| Compound | Symmetry | System | Method | Remark | Result | lab value |
|---|---|---|---|---|---|---|
| Sn3S2Se4 | P3m1 | +1.5% uniaxial strain parallel to [1-100] | r2SCAN+D3(BJ) | - | conduction-band effective mass 0.37 m₀ | - |
| Sn8AuAg | C222 | - | PBEsol | - | formation energy from the elements -0.07 eV per atom | - |
| AlAg | R-3m | - | PBEsol | - | atomic volume 16.2 Å³/atom | - |
| In2AuNi | P2/m | +1.5% isotropic strain within the (100) plane | PBE | doubtful | strain energy per atom 3.142 meV atom⁻¹ | - |
| hcp Au | - | - | revPBE+D3(BJ) | - | atomic volume 17.0 Å³/atom | volume = 17.77 Å³/atom (diffraction) |
| CSi3 | Fmm2 | - | PBE | - | D_calc 2.554 g/cm^3; mean distance to the closest neighbouring atom 1.950 Å; unit cell dimension a 3.392 Å; unit-cell edge length b 8.881 Å; c 8.312 Å; average distance from the C site to its 4 nearest neighbors 1.954 Å | - |
| hexagonal Y2O2S | P-3m1 | +2% biaxial strain in the (11-20) plane, other dimensions held | PBE | - | mean distance to the closest neighbouring atom 2.417 Å; shortest S–neighbor distance in the first coordination shell 2.926 Å; largest S–ligand distance in the first coordination shell 2.952 Å | - |
| Hf3SiO8 | Immm | -2.25% (100) biaxial strain, out-of-plane dimension fixed | HSE06@PBE | - | calculated min. direct gap 4.708 eV | - |
| alpha-quartz SiO2 | P3221 | - | PBE | - | atomic volume 13.4 Å³/atom | volume = 13.03 Å³/atom (diffraction) |
| Mn2K2Sb2O7 | P-3m1 | - | r2SCAN | - | magnetization M 0.61 Bohr magnetons per atom | - |
| Ta6GaAl | Pm-3 | - | PET-OMat-S (machine-learned potential) | - | bulk modulus B 180 GPa | - |
| Ga2TeS | Ima2 | +1.5% biaxial strain in the (001) plane, other dimensions held | PBE | - | mean distance to the closest neighbouring atom 2.632 Å; shortest S–neighbor distance in the first coordination shell 2.341 Å; largest S–ligand distance in the first coordination shell 2.341 Å | - |